Formula  Space group  Case  Functional  Remark  Result  lab value
O10PTa2V  No. 6  -  LDA  -  average P-site bond length (6 nearest neighbors) 1.824 Å  -
GaIn2Sb3  No. 156  biaxially strained by +3% in the (10-10) plane  GGA-PBEsol  -  atomic volume 34 Å³/atom  -
CdGeN2 (cadmium germanium nitride)  No. 156  biaxially strained by +2% in the (0001) plane  LDA  -  calculated band gap 0.0 eV  -
BeCd2SeTe2  No. 156  -  GGA-PBE  without LO-TO splitting  highest optical phonon frequency at Γ 496 cm^-1  -
SnSSe  -  sheet  PET-MAD-S 1.6 (machine-learned potential)  -  formation energy per atom -0.1 eV/atom  -
B2NP  P3m1  -  GFN1-xTB (tight binding)  without LO-TO splitting  highest optical phonon frequency at Γ 890 cm^-1  -
Hf2NbO8Zr  No. 25  biaxially strained by +0.8% in the (001) plane  GGA-PBEsol  -  atomic volume 11 Å³/atom  -
Zn2GeP2Br2  C2  -  GGA-PBE  doubtful  direction-averaged hole mass mh (harmonic mean) 0.725 m_e  -
CuSiO3  Imm2  -  r²SCAN  -  calculated band gap 0.0 eV  CuSiO3 (dehydrated dioptase, R-3): band gap 3.52 eV (powder, 300 K, UV-VIS reflectance)
VSSe  P3m1  on the lattice of NbSSe  PBE+D3(BJ)  -  average nearest-neighbour interatomic distance 2.442 Å; average V-site bond length (6 nearest neighbors) 2.456 Å  -
SrSc2HfO6  Imm2  +1.5% biaxial strain in the (001) plane  GGA-PBEsol  -  maximum first-shell bond length around hafnium 2.087 Å; out-of-plane strain normal to (001) -1.097 %  -
wurtzite aluminum arsenide  -  -  GGA-PBE  without LO-TO splitting  highest optical phonon frequency at Γ 349 cm^-1  AlAs (zinc blende, F-43m): highest zone-centre phonon 363 cm⁻¹ (Raman)
MnZn  No. 221  -  WC  -  atomic volume 13 Å³/atom  volume 14.47 Å³/atom (diffraction)
HfO4Sn  No. 47  constrained to the HfTiO4 lattice  LAK  -  conduction-band effective mass 0.40 m_e  -
N4NbTi3  No. 221  -  SevenNet-l3i5 (machine-learned potential)  -  G_VRH 122.3 GPa; modulus of elasticity (Hill average) 323.1 GPa; second-order elastic constant C11 533.0 GPa; second-order elastic constant C12 184.4 GPa; second-order elastic constant C44 96.19 GPa; isotropic Poisson ratio (VRH) 0.321  -
CuSbTe2  P-4m2  -  GGA-PBEsol  -  ρ 5.714 g/cc; average nearest-neighbour interatomic distance 2.657 Å; a 4.434 Å; lattice parameter c 6.511 Å; average Sb-site bond length (4 nearest neighbors) 2.987 Å  -
Hg2PI  P3m1  -  r²SCAN  -  average DOS within approximately ±0.2 eV of the Fermi level 0.265 states/eV per atom; Fermi velocity averaged over the Fermi surface 6.480 10⁵ m/s  -
CdGa4O8Zn  No. 216  -  optB88-vdW  -  formation energy per atom -1.9 eV/atom  -
Pt3NiSi4  Pm  -0.5% biaxial strain in the (001) plane  GGA-PBE  -  a 5.476 Å; b-axis lattice constant 3.553 Å; lattice parameter c 5.973 Å; ρ 10.81 g/cc; average nearest-neighbour interatomic distance 2.389 Å; minimum first-shell distance around Ni 2.363 Å  -
Cd3STe5Zn3  No. 8  -  Stillinger-Weber (force field)  -  bulk modulus K 52 GPa  -
ordered Hf0.75Ti0.25B  No. 65  under 12 GPa pressure  GGA-PBEsol  -  calculated band gap 0.0 eV  -
Cs2F6LaLi  No. 225  -  SevenNet-0 (machine-learned potential)  -  longitudinal sound speed in the polycrystalline material 3.131 km/s; aggregate shear-wave velocity VS 1.413 km/s; θD from the mean sound velocity 177.9 K  -
cubic double perovskite barium bismuthate  -  -  GGA-PBEsol  -  calculated band gap 0.0 eV  -
InAlN2  P3m1  on the lattice of GaAlN2  GGA-PBEsol  -  average nearest-neighbour interatomic distance 1.851 Å; average In-site bond length (4 nearest neighbors) 2.008 Å  -